{"compound": "LaHO2", "space_group": "#11", "method": "HSE03", "computed band gap E_g [eV]": 5.19}
{"compound": "Sb3AlAs2P2", "space_group": "Pmm2", "system": "1 + 1 superlattice", "method": "DFT-PBE", "calculated density [g/cm^3]": 5.167, "average nearest-neighbor distance ⟨d_NN⟩ [Å]": 2.581, "unit cell dimension a [Å]": 3.984, "b [Å]": 11.03, "lattice parameter c [Å]": 4.417, "average distance from As to its 3 nearest neighbors [Å]": 2.676}
{"compound": "lanthanum lutetium oxide", "space_group": "#156", "method": "MACE-MPA-0 (machine-learned potential)", "formation energy per atom [eV atom⁻¹]": -3.62}
{"compound": "InScN2", "space_group": "#156", "method": "DFT-PBEsol", "V/N [Å³/atom]": 14.7}
{"compound": "gallium monophosphide", "method": "WC", "bulk modulus [GPa]": 85, "experimental value": "bulk modulus 89 GPa (cubic)"}
{"compound": "Yb2RbTlS2Se2", "space_group": "#160", "system": "2 + 2 superlattice", "method": "DFT-PBEsol", "computed band gap E_g [eV]": 0.00}
{"compound": "TiSnS4", "space_group": "P3m1", "method": "PBE+D3(BJ)", "unit cell dimension a [Å]": 3.530, "lattice parameter c [Å]": 11.48, "calculated density [g/cm^3]": 3.953, "average nearest-neighbor distance ⟨d_NN⟩ [Å]": 2.497, "average distance from S to its 3 nearest neighbors [Å]": 2.497}
{"compound": "NbSSe", "system": "isolated sheet, two layers, turned 180°, Se over a hollow", "method": "PBE+D3(BJ)", "remark": "doubtful", "work function φ [eV]": 5.88}
{"compound": "defect chalcopyrite cadmium aluminum sulfide", "method": "DFT-PBE", "calculated density [g/cm^3]": 3.005, "average nearest-neighbor distance ⟨d_NN⟩ [Å]": 2.316, "unit cell dimension a [Å]": 5.634, "lattice parameter c [Å]": 10.26, "average distance from Al to its 4 nearest neighbors [Å]": 2.275, "experimental value": "density 3.06 g/cm³ (thiogallate), a = 5.55, c = 10.3 Å (defect chalcopyrite, 298 K)"}
{"compound": "MnCoCuAl", "space_group": "P4mm", "method": "DFT-PBE", "remark": "not the ground state", "computed band gap E_g [eV]": 0.00}
{"compound": "Al2SbAs", "space_group": "#115", "system": "2 + 2 superlattice", "method": "PET-OMAD-S (machine-learned potential)", "V/N [Å³/atom]": 25.9}
{"compound": "AlGaPAs", "space_group": "Pmm2", "system": "1 + 1 superlattice", "method": "GW (G0W0@PBE)", "computed band gap E_g [eV]": 1.82}
{"compound": "NbCr2RuN2", "space_group": "P4mm", "method": "PET-OMat-S (machine-learned potential)", "V/N [Å³/atom]": 11.0}
{"compound": "HfCrCN", "space_group": "#156", "method": "DFT-r2SCAN", "remark": "not the ground state", "magnetization M [μ_B/atom]": 0.60}
{"compound": "BaSrTiRuO6", "space_group": "#99", "system": "1 + 1 superlattice", "method": "SevenNet-0 (machine-learned potential)", "ω_max(Γ) of the simulation cell [cm-1]": 612.0}
{"compound": "Cu2Sb-type MnAlGe", "space_group": "P4/nmm", "method": "DFT-PBEsol", "V/N [Å³/atom]": 14.4, "experimental value": "volume 15.15 Å³/atom (diffraction)"}
{"compound": "FeBr2", "system": "sheet, two layers, parallel, Br over Br", "method": "r2SCAN+rVV10", "density of states N(E) averaged over approximately E_F ± 0.2 eV [states/eV per atom]": 0.836, "spin polarization near the Fermi level [%]": -100, "maximum site-projected spin moment [μB]": 3.579, "bilayer binding energy [J m-2]": 0.137}
{"compound": "ZrSnGeSiO8", "space_group": "Pm", "system": "2 + 2 superlattice", "method": "DFT-r2SCAN", "hole conductivity effective mass (directional harmonic mean) [mₑ]": 1.703}
{"compound": "CsSnBrICl", "space_group": "#123", "system": "1 + 1 superlattice", "method": "PET-OMAD-S (machine-learned potential)", "V/N [Å³/atom]": 39.4}
{"compound": "Hf2SeTe3", "space_group": "P3m1", "method": "DFT (LDA)", "remark": "doubtful: it includes the strain energy of another functional's geometry", "formation energy per atom [eV atom⁻¹]": -0.95}
{"compound": "Cd2Zn2TeSe2S", "space_group": "#160", "system": "2 + 2 superlattice", "method": "SevenNet-l3i5+D3(BJ) (machine-learned potential)", "formation energy per atom [eV atom⁻¹]": -0.55}
{"compound": "SnGeC2", "space_group": "#186", "method": "PET-OMat-S (machine-learned potential)", "V/N [Å³/atom]": 14.3}
{"compound": "SnGeS2Se2", "space_group": "#156", "system": "1 + 1 superlattice", "method": "PET-MAD-S 1.6+D3(BJ) (machine-learned potential)", "V/N [Å³/atom]": 22.8}
{"compound": "strontium sulphite", "space_group": "#11", "method": "DFT-PBEsol", "formation energy per atom [eV atom⁻¹]": -2.28, "experimental value": "SrSO3 (phase not stated): formation enthalpy -1177 kJ/mol, or -2.44 eV/atom (298 K)"}
{"compound": "CoNiGe4", "space_group": "#123", "method": "DFT-PBE", "remark": "doubtful: it includes the strain energy of another functional's geometry", "formation energy per atom [eV atom⁻¹]": -0.14}
{"compound": "K2TaNbO6", "space_group": "#166", "system": "2 + 2 superlattice", "method": "DFT-PBE", "calculated density [g/cm^3]": 5.696, "average nearest-neighbor distance ⟨d_NN⟩ [Å]": 2.179, "unit cell dimension a [Å]": 5.695, "lattice parameter c [Å]": 27.90, "average distance from Nb to its 6 nearest neighbors [Å]": 2.013, "average distance from Ta to its 6 nearest neighbors [Å]": 2.014}
{"compound": "Na2Bi2S3Te", "space_group": "#8", "method": "DFT (LDA)", "computed band gap E_g [eV]": 0.92}
{"compound": "WTe2", "system": "sheet, two layers, turned 180°, Te over Te", "method": "rev-vdW-DF2", "E_vac − E_VBM [eV]": 4.92}
{"compound": "niobium(IV) sulfide", "system": "isolated sheet, two layers, parallel, S over S", "method": "DFT (LDA)", "work function φ [eV]": 5.64}
{"compound": "lead(II) zirconate", "space_group": "#99", "method": "SevenNet-l3i5+D3(BJ) (machine-learned potential)", "formation energy per atom [eV atom⁻¹]": -2.47}
{"compound": "MgZnCd2O4", "space_group": "#115", "system": "1 + 1 superlattice", "method": "DFT-PBE", "hole conductivity effective mass (directional harmonic mean) [mₑ]": 0.353}
{"compound": "GaAlSbAs", "space_group": "#6", "system": "3 + 3 superlattice", "method": "DFT-PBE", "calculated density [g/cm^3]": 4.547, "average nearest-neighbor distance ⟨d_NN⟩ [Å]": 2.552, "unit cell dimension a [Å]": 7.306, "b [Å]": 12.75, "lattice parameter c [Å]": 7.311, "β (conventional cell) [degrees]": 109.3}